First-principles data

| crystal | symmetry | system | functional | remark | result | experimental value |
|---|---|---|---|---|---|---|
| SnSiO4 | P21 | -1% biaxial strain in the (010) plane | PBE0@PBE | doubtful: the step to a band edge, which was taken from another method's bands, may not hold here | calculated electronic band gap 5.00 eV | - |
| tetragonal SrAgSF | No. 129 | -2.4% [001] uniaxial strain | DFT-PBEsol | - | average volume per atom 18.0 A^3/atom | - |
| orthorhombic AuAg2Sn3 | No. 42 | -2% [100] uniaxial strain | DFT-PBE | - | calculated electronic band gap 0.00 eV | - |
| cubic SrSnO3 | No. 221 | +2% [111] uniaxial strain | PET-OMat-S+D3(BJ) (machine-learned potential) | - | average volume per atom 13.8 A^3/atom | unstrained SrSnO3 (Pnma): volume 13.13 Å³/atom (diffraction) |
| tetragonal WTeO6 | No. 99 | - | MACE-MPA-0 (machine-learned potential) | - | K0 174 GPa | - |
| LaY | P-6m2 | - | DFT-PBEsol | - | calculated electronic band gap 0.00 eV | LaY (phase not stated): band gap 0 eV (a metal, no gap) |
| VSn2S3Se3 | P3m1 | - | PBE+D3(BJ) | - | net spin moment 0.12 Bohr magnetons per atom | - |
| orthorhombic ordered Cd0.5Zn0.5S | No. 46 | -4.5% equibiaxial strain in (100), other strain components zero | r²SCAN+rVV10 | - | CBM effective mass 0.18 m₀ | - |
| GaTaO4 | Pmc21 | - | DFT-PBE | - | CBM effective mass 0.78 m₀ | - |
| Ca2ScNbO6 | I4/m | - | SevenNet-l3i5 (machine-learned potential) | without LO-TO splitting | maximum zone-center phonon frequency (no LO-TO splitting) 802 1/cm | - |
| CsCl-type MgAg | - | - | PW91 | - | average volume per atom 18.4 A^3/atom | volume 18.00 Å³/atom (diffraction) |
| wurtzite-derived orthorhombic ZnSnN2 | No. 33 | - | DFT-PBEsol | - | heat of formation -0.07 eV atom⁻¹ | - |
| cubic ZrCo2Sn | No. 225 | at the lattice parameters of TiCo2Sn | DFT-r2SCAN | - | K0 249 GPa | - |
| zinc-blende Si0.5Ge0.5 | - | - | DFT (LDA) | - | polycrystalline longitudinal sound velocity 6.457 km s⁻¹; polycrystalline transverse sound velocity 3.925 km s⁻¹; Debye temperature from elastic constants 471.1 K | - |
| cubic ordered Si0.25Ge0.75C | No. 215 | biaxial ε∥ = -3%, (111) plane | DFT-PBEsol | - | static dielectric constant κ 10.6 | - |
| trigonal ordered Mg0.5Zn0.5O | No. 156 | biaxial ε∥ = +0.8%, (0001) plane | HSE06@PBE | - | calculated electronic band gap 3.30 eV | Mg0.5Zn0.5O (alloy): band gap 4.5 eV (film) |
| BaCaTi2O6 | P4/mmm | +0.5% biaxial strain in the (001) plane | HSE06+D3(BJ) | - | calculated electronic band gap 3.31 eV | - |
| orthorhombic InGa3Sb3As | No. 38 | - | MACE-MPA-0 (machine-learned potential) | - | VRH shear modulus G 21.95 GPa; Young's modulus E in the Hill approximation 56.87 GPa; Poisson's ratio (Voigt–Reuss–Hill average) 0.296; Vickers hardness HV from an empirical formula 3.314 GPa; polycrystalline longitudinal sound velocity 3.786 km s⁻¹; polycrystalline transverse sound velocity 2.039 km s⁻¹ | - |
| hexagonal TiMn2 | No. 194 | - | DFT (LDA) | - | average volume per atom 11.8 A^3/atom | volume 13.27 Å³/atom (diffraction) |
| orthorhombic NiCu3 | No. 65 | at 6 GPa | DFT-r2SCAN | - | lattice parameter a 2.643 angstrom; b 4.051 angstrom; c-axis lattice parameter 8.118 angstrom; density 9.526 g/cm^3; average distance from each atom to its closest neighbor 2.406 angstrom; shortest Ni nearest-neighbour distance 2.402 angstrom | - |
| trigonal W2Mo2SSe7 | No. 156 | - | PBE+D3(BJ) | - | average volume per atom 19.4 A^3/atom | - |
| hexagonal CoSi | No. 194 | - | RPBE | doubtful: it includes the strain energy of another functional's geometry | energy relative to the P213 phase 649.3 meV/atom | - |
| tetragonal HfO2 | - | - | PET-OMat-S (machine-learned potential) | - | VRH shear modulus G 55.23 GPa; Young's modulus E in the Hill approximation 150.1 GPa; c11 366.8 GPa; c12 224.5 GPa; c13 54.81 GPa; c33 270.0 GPa | HfO2 (P21/c): shear modulus 109.2 GPa (powder, sonic resonance at room temperature); HfO2 (phase not stated): Young's modulus 220 GPa |
| monoclinic CuCdZn2O4 | No. 6 | - | DFT-PBE | - | density 5.806 g/cm^3; average distance from each atom to its closest neighbor 2.016 angstrom; lattice parameter a 5.477 angstrom; b 3.398 angstrom; c-axis lattice parameter 5.710 angstrom; lattice angle β of the conventional cell 93.89 degrees | - |